{"formula": "BaMnCuAs₂ (203)", "sg": "P4/nmm", "xc": "DFT (r2SCAN)", "surface energy [J/m^2]": 0.72}
{"formula": "CsCl-type CaPd (110)", "sg": "Pm3̄m", "xc": "DFT (r2SCAN)", "workfunction [eV]": 3.11}
{"formula": "ZnAlAsSe", "sg": "Pmn2₁", "xc": "DFT (r2SCAN)", "V/N [A^3/atom]": 22.8}
{"formula": "SrAuIn", "sg": "Pnma", "xc": "DFT (PBEsol)", "formation enthalpy [eV per atom]": -0.67}
{"formula": "CdZnTe₂", "sg": "I4̄2d", "case": "V_Te×", "xc": "r²SCAN+rVV10", "net moment change per monovacancy (ΔM_vac) [μB]": 0.00}
{"formula": "Li₂Rh₂C", "sg": "P4/mmm", "case": "face: (0 0 1)", "xc": "r²SCAN, with faces that a learned potential relaxed and DFT didn't", "E_f (5 nm NP, from slabs relaxed by MLIP, not DFT) [eV per atom]": -0.014}
{"formula": "cubic Y2O3", "sg": "Ia-3", "measured": "bulk modulus 148.9 GPa (polycrystal, 99.7% dense, ultrasonic)", "xc": "DFT (r2SCAN)", "bulk modulus [GPa]": 149}
{"formula": "KCa₂Si₃O₈(OH)", "sg": "P1̄", "xc": "TASK", "calculated energy band gap [eV]": 7.70}